DFT results

crystal	symmetry	experiment	method	volume [Å³ per atom]
rhombohedral Na$_2$NiPdF$_6$	R3, #146	-	r2SCAN	13
orthorhombic LiLu$_2$NbO$_6$	Pmn2$_1$, #31	-	r2SCAN	13
monoclinic Na$_2$CdGeS$_4$	Pc, #7	-	PBE	26
α-Cs$_3$Sb$_2$Cl$_9$	P$\bar{3}$m1, #164	Cs3Sb2Cl9 (P321): volume 33.68 Å³/atom (diffraction)	r²SCAN+rVV10	32